VRh₂ [Immm] by r2SCAN → bulk elastic modulus 258 GPa
FeCo₂Pd₃ [P3̄m1] by r2SCAN → bulk elastic modulus 184 GPa
Sn₂Si [C2/c] by r2SCAN → net magnetization 0.0 Bohr magnetons per atom
TiTcO₄ [P1] by r2SCAN+U → shear modulus 102 GPa, Young's modulus E 268 GPa
calcium ferrite-type CaAl₂O₄ [Pnma] by r2SCAN → net magnetization 0.0 Bohr magnetons per atom
Zr3Se5 [C2/m] by r2SCAN+rVV10 → crystal density 5.77 g/cm^3, decomposition energy ΔEd (compound minus competing phases) -7 meV per atom, E_coh 5.53 eV/atom, electronic DOS g(EF) 0.37 per eV per atom
FeTiO₃F [P4₁] by HSE06 → HSE06 mean altermagnetic band splitting 0.126 eV
Sc₆Ni₃P₄S₂ [Cmcm] by r2SCAN, harmonic → lowest Γ-point optical phonon frequency (r2SCAN, negative if imaginary) 47 cm⁻¹, frequency of the top phonon branch at Γ at the r2SCAN level, ignoring LO-TO splitting 432 cm⁻¹, min. cell-doubling phonon freq. (r2SCAN, imaginary as negative) 46 cm⁻¹, largest imaginary phonon frequency (r2SCAN, given as negative, 0 if none) 0 cm⁻¹, maximum phonon energy ħω_max (r²SCAN) 445 cm⁻¹, r²SCAN mean phonon frequency 234 cm⁻¹
KTlBiF6 [Pmmm] by HSE06 → calculated E_gap 2.7 eV
CuFeCr4S8 [F-43m], (100) surface by r2SCAN (remark: may be polar) → E_surf 0.7 J m⁻²
YRu₂O₅ [Pnma] by r2SCAN → highest magnetic moment on any atom 0.85 Bohr magnetons, volume magnetization μ0M 0.00 T, magnitude of the spin polarisation P at the Fermi energy 0.00 %, energetic preference for ferromagnetism over the lowest-lying alternative ordering -7.7 meV per magnetic atom
LaNiSb [F4̄3m] by r2SCAN → ΔE (ZrBeSi-type phase − this phase) -33 meV per atom
calcite-type BaCO₃ by r2SCAN → formation energy per atom -2.4 eV/atom [observed: BaCO3 (witherite, Pnma): formation enthalpy = -1216.3 kJ/mol (298 K)]
CrSn₃P₄ [C2/m] by r2SCAN+rVV10 → formation energy per atom 0.0 eV/atom
LaTh₃Cr₈Si₈ [P4/mmm] by r2SCAN → crystal density 6.77 g/cm^3, decomposition energy ΔEd (compound minus competing phases) -8 meV per atom, E_coh 4.92 eV/atom, electronic DOS g(EF) 0.21 per eV per atom
LuMnO3 [P63cm] by r2SCAN+U → calculated Eg (direct) 1.31 eV [observed: LuMnO3 (P63cm): smallest direct gap = 1.5 eV (film, direct Tauc plot)]